DFT results

Crystal  Space group  Case  Theory  Remark  Result  measured
VZrS₃Se  Pm, monoclinic  ε_[010] = -0.75%, uniaxial  HISS  doubtful: the run may have ended in a false, metastable or unconverged electronic or spin state  largest on-site spin moment 1.712 μ_B  -
calcium oxide  -  ε_[110] = +1.2%, uniaxial  PET-OMAD-S (machine-learned potential)  -  volume per atom 14 A^3/atom  unstrained CaO (Fm-3m): volume 13.91 Å³/atom (diffraction)
Pb₄SnSe₅  R-3m, rhombohedral  ε_[1-100] = -1.2%, uniaxial  r2SCAN  -  volume per atom 29 A^3/atom  -
SnGaCuSe₄  I-4, tetragonal  +2% isotropic strain within the (001) plane  HSE06  -  theoretical direct band gap 1.618 eV; strain energy 2.523 meV atom⁻¹; mean in-plane stress (negative in compression) 0.886 GPa  -
PdFeAs  P4/nmm, tetragonal  -  PBEsol+DMFT  -  maximum dynamically screened moment of a d shell in the paramagnetic state 1.949 μ_B; largest instantaneous d-shell magnetic moment 2.431 μ_B; quasiparticle mass enhancement 4.712  -
indium tantalate  Cmcm, orthorhombic  -2.4% isotropic strain within the (001) plane  M06-SX  -  theoretical E_g 5.0 eV  -
FeCoSi  P3m1  -  PET-OMat-S (machine-learned potential)  without LO-TO splitting  top zone-centre optical mode 342 1/cm  -
SnTi₃O  Pm-3m, cubic  -  optB88-vdW  -  net magnetic moment μ 0.4 Bohr magnetons per atom  -
Sr2FeCuO4  C2/m  at 4.5 GPa  r2SCAN  -  volume per atom 14 A^3/atom  -
AgNiI4  C2  -  r2SCAN  -  net magnetic moment μ 0.0 Bohr magnetons per atom  -
tantalum arsenide  Fm-3m, cubic  -  HISS  -  volume per atom 18 A^3/atom  -
Pt₈SeS₇  P1, triclinic  ε_[010] = -1.6%, uniaxial  Hartree-Fock  doubtful  theoretical E_g 8.9 eV  -
Cd₃Y₂Si₂  C2/m, monoclinic  -  r2SCAN  -  formation energy from the elements -0.5 eV atom⁻¹  -
MoW₃S₈  Imm2, orthorhombic  -  r²SCAN+D3(BJ)  doubtful  electron band mass 0.57 m₀  -
Fe₃W  P4/mmm, tetragonal  -  r2SCAN  -  crystallographic density D_x 11.60 g/cc; average distance from each atom to its closest neighbor 2.511 Å; lattice parameter a 2.915 Å; c 5.920 Å; mean bond length between the Fe site and its 12 nearest neighbours 2.644 Å  -
PtFe₃Zr₈  C222, orthorhombic  -  LAK  -  electronic density of states near the Fermi level (within about 0.4 eV) 0.893 states/eV per atom  -